Computed values

With PBEsol, we obtain for EuMnCoAs2 (I-4m2) (uniaxially strained by -2.4% along [110]) a largest spin moment on one atom of 6.669 μB, an energy relative to the unstrained cell of 5.256 meV/atom and a uniaxial stress, positive in tension of -4.093 GPa.
With PBE, we obtain for Pd3VCrBi4 (P63/mmc) a largest spin moment on one atom of 2.740 μB.
Experiment gives unstrained CoBr2 (P-3m1) an ordered moment of 2.8 μB (for Co, neutron diffraction). Calculations on CoBr2 (P-3m1) (on the lattice of FeBr2) with LDA yield a largest spin moment on one atom of 2.430 μB.
With LAK, we obtain for MnSiN2 (Pna21) (+1% biaxial strain in the (010) plane, other dimensions held) a largest spin moment on one atom of 4.312 μB.
With PBE+U, we obtain for PrBi2O4Br (P4/mmm) (lattice fixed to that of PrBi2O4I) a largest spin moment on one atom of 1.907 μB.
With PBEsol, we obtain for Sr2HfMnO6 (P4/mmm) (external pressure of 15 GPa) (remark: not the ground state) a largest spin moment on one atom of 2.600 μB.
In the lab, Co3O4 (spinel, Fd-3m) shows an ordered moment of 3.26 μB (for Co, 4.2 K, Co2+ on tetrahedral A sites). Calculations on cubic cobalt(II,III) oxide (external pressure of 1.5 GPa) with optB88-vdW yield a largest spin moment on one atom of 2.231 μB.
With mBJ, we obtain for Li2Cr3TeO8 (R-3m) a largest spin moment on one atom of 2.694 μB.
With r2SCAN, we obtain for Tl2MnVF7 (Imma) a largest spin moment on one atom of 4.630 μB.
Experiment gives BaMnSb2 (I4/mmm) an ordered moment of 3.95 μB (for Mn, at 4 K, by neutron diffraction, on a single crystal). With PBE, we obtain for BaMnSb2 (I4/mmm) (uniaxially strained by +1.5% along [110]) a largest spin moment on one atom of 4.196 μB.
With PBE+D3(BJ), we obtain for VWN2Se2 (P4/mmm) (-3% biaxial strain in the (001) plane) a largest spin moment on one atom of 0.262 μB, an energy relative to the unstrained cell of 51.61 meV/atom and a mean in-plane stress, positive in tension of -20.57 GPa.
With LAK, we obtain for PbNdZnTaO6 (F-43m) (external pressure of 5 GPa) a largest spin moment on one atom of 2.947 μB.
With PBE+U, we obtain for Rb3FeO3 (C2/m) a largest spin moment on one atom of 4.130 μB.
Calculations on Tl3FeF6 (Fm-3m) with r2SCAN yield a largest spin moment on one atom of 4.260 μB.
With HSE06, we obtain for LiFeNO4 (Pnma) (remark: not the ground state) a largest spin moment on one atom of 3.670 μB.
With PBE+U, we obtain for Ag2NiMo2O8 (P-1) a largest spin moment on one atom of 1.810 μB.
Measurements on Ba3MnSb2O9 (C2/c) find an ordered moment of 4.08 μB (for Mn, 2.3 K, powder neutron diffraction). With r2SCAN, we obtain for Ba3MnSb2O9 (C2/c) a largest spin moment on one atom of 4.510 μB.
With HSE06, we obtain for Ba2RuTaO6 (P4/mmm) (+2% (001) biaxial strain) a largest spin moment on one atom of 0.783 μB.
Calculations on Fe2ZrWO8 (Amm2) with r2SCAN (remark: not the ground state) yield a largest spin moment on one atom of 3.745 μB.
Calculations on Tl4MnF7 (I-4m2) with r2SCAN yield a largest spin moment on one atom of 3.780 μB.
With r2SCAN, we obtain for CuCoF3 (R-3c) a largest spin moment on one atom of 2.750 μB.
With LDA, we obtain for NiAlF5 (Immm) a largest spin moment on one atom of 1.705 μB.
With r2SCAN, we obtain for an atomically thin sheet of SnGeRhVTe6 (under an in-plane biaxial strain of +2.4%) a largest spin moment on one atom of 1.907 μB.
Calculations on gadolinium oxytelluride (Gd2O2Te) (I4/mmm) with HSE06 yield a largest spin moment on one atom of 6.849 μB.
Calculations on spinel cadmium chromite (Fd-3m) ((001)-layered antiferromagnetic order) with r2SCAN yield a largest spin moment on one atom of 2.853 μB.
With PBE, we obtain for Zr2MnB10 (Pbam) a largest spin moment on one atom of 0.000 μB.
With PBE, we obtain for MnNi4In (P63mc) a largest spin moment on one atom of 3.670 μB.
With r2SCAN, we obtain for Na3LiFe4Se8 (P1) a largest spin moment on one atom of 3.481 μB.
With r2SCAN, we obtain for Ni3MnGeO7 (P63) a largest spin moment on one atom of 2.890 μB.
With HSE06, we obtain for Mn2Co2N (Cmmm) (+4.5% shear strain between [010] and [100]) a largest spin moment on one atom of 2.872 μB.
With PBEsol+U, we obtain for NaGdO2 (I41/amd) a largest spin moment on one atom of 6.849 μB.
With HSE06, we obtain for TiFeTe4 (P2/m) (remark: not the ground state) a largest spin moment on one atom of 2.754 μB.